Simulation summary

thortveitite-type Mg2As2O7 by HSE06@PBE → calculated smallest direct gap 5.150 eV
β-GaN, +1% strain applied along the [111] axis by GFN1-xTB (tight binding) → volume 13 Å³ per atom [experiment: unstrained GaN (P63mc): volume 11.52 Å³/atom (diffraction)]
ordered MoS0.75Se1.25 (space group P3m1), biaxial ε∥ = -1.6%, (0001) plane by MACE-MPA-0+D3(BJ) (machine-learned potential) → energy relative to the unstrained cell 8.516 meV/atom, mean in-plane stress, positive in tension -4.552 GPa
SnHfS4 (space group P-3m1), -0.8% strain applied along the [11-20] axis by r2SCAN+D3(BJ) → mean transverse strain 0.172 %